compound, symmetry, method, volume [Å³/atom], observed
NaCuTe, P63/mmc, r2SCAN+rVV10, 23.3, NaCuTe (P4/nmm): volume 22.73 Å³/atom (diffraction)
hilgardite-1A (Ca2B5O9Cl·H2O), -, r2SCAN meta-GGA, 10.3, "volume 10.24 Å³/atom (297 K, diffraction)"
Fe2 Mn2 N1, #123, r2SCAN meta-GGA, 11.7, -
Br6 Cs2 Tl1 W1, #225, r2SCAN+rVV10, 36.5, -
Al1 F6 Lu1, #148, r2SCAN meta-GGA, 14.2, -
Be1 Ca1 H4 O4, #43, r2SCAN+rVV10, 8.2, -
F7 La1 Mo1, #59, r2SCAN+rVV10, 13.4, -
BaAg2SnTe4, I222, r2SCAN meta-GGA, 34.9, -